compound  space group  system  method  remark  result  experimental value
rock-salt LiCl  -  -  DFT-PBE  -  volume 17.1 Å³/atom  volume 17.00 Å³/atom (diffraction)
antifluorite K2Se  Fm-3m  -  HSE06+D3  -  volume 35.2 Å³/atom  volume 37.69 Å³/atom (diffraction)
cubic Eu  Im$\bar{3}$m, cubic  -  DFT-HSE06  -  spin moment of Eu 7.26 μB  Eu (bcc, Im-3m): ordered moment 5.9 μB (for Eu, helicoidal structure)
tetragonal BaC2  I4/mmm  -  DFT-r2SCAN  -  lattice constant c 7.244 Å  a = 4.4, c = 7.06 Å (C11 type)
A15 Cr$_3$Ga  -  -  B3LYP  in its own antiferromagnetic order  net magnetic moment 0.00 μB/atom  -
tetragonal BiCuOSe  P4/nmm, tetragonal  -  SCAN  -  volume 17.2 Å³/atom  -
cubic TlCl  Pm$\bar{3}$m, cubic  -  MACE-MPA-0 (a learned potential that was trained on PBE), at its own relaxed structure and not DFT's  -  volume 29.5 Å³/atom  volume 29.68 Å³/atom (diffraction)
Laves phase CsBi$_2$  Fd$\bar{3}$m, cubic  -  rev-vdW-DF2  -  volume 38.1 Å³/atom  -
lacunar spinel GaMo$_4$S$_8$  F$\bar{4}$3m, cubic  -  MS2  -  net magnetic moment 0.08 μB/atom  -
monoclinic TlGaSe$_2$  -  -  rVV10  it relaxed far from the starting structure  theoretical least direct gap 1.04 eV  -
NbFeSb half-Heusler  -  -  LAK  -  isotropic shear modulus 88.2 GPa; isotropic Young's modulus 225 GPa; isotropic Poisson's ratio 0.274; elastic constant C11 328 GPa; elastic constant C12 84.5 GPa; elastic constant C13 84.5 GPa  -
anti-CdCl2-type Y$_2$C  -  -  SCAN  -  net magnetic moment 0.11 μB/atom  -
cubic NdPt$_2$  Fd$\bar{3}$m, cubic  with r2SCAN cell and atomic positions  RPA  -  formation energy -1.06 eV/atom  formation enthalpy -293.8 kJ/mol (powder, direct synthesis calorimetry)
GaAs  -  -  DFT-PBE  -  lattice constant a 5.742 Å  a = 5.653 Å (cubic zinc blende, XRD peak at bulk reference position)
xenotime TmPO$_4$  -  -  BLYP, Reuss's bound, as under hydrostatic pressure  -  bulk modulus 130 GPa  bulk modulus 135 GPa (zircon, high-pressure powder XRD)
NdScO3  Pnma  -  revPBE  -  electronic permittivity 4.87  -
orthorhombic CaMgSi  Pnma, orthorhombic  -  SCAN  -  volume 22.6 Å³/atom  volume 22.93 Å³/atom (296 K, diffraction)
1T-CrTe2  P-3m1  -  AM05  -  spin moment of Cr 2.55 μB  -
B1 RbCl  -  -  r2SCAN+D4  -  lattice constant a 6.590 Å  a = 6.58 Å (rock-salt, 298 K)
grossular (Ca$_3$Al$_2$Si$_3$O$_{12}$)  -  -  SCAN  -  elastic constant C33 332 GPa; elastic constant C44 104 GPa; elastic constant C66 104 GPa  C44 105 GPa (295 K, Brillouin scattering)
rock-salt YN  -  -  vdW-DF3-opt2  -  volume 14.5 Å³/atom  volume 14.65 Å³/atom (diffraction)
hexagonal Zr$_5$Sn$_3$  P6$_3$/mcm, hexagonal  -  MACE-MPA-0 (a learned potential that was trained on PBE), at its own relaxed structure and not DFT's  -  formation energy -0.57 eV/atom  formation enthalpy -569.6 kJ/mol, or -0.7379 eV/atom (direct synthesis calorimetry)
orthorhombic Li$_2$GeO$_3$  Cmc2$_1$, orthorhombic  -  rVV10  -  volume 10.9 Å³/atom  volume 10.66 Å³/atom (diffraction)
B1 PbTe  -  after r2SCAN+rVV10 structural relaxation  LAK  -  theoretical least direct gap 1.23 eV  smallest direct gap 0.32 eV (rocksalt, 300 K, direct)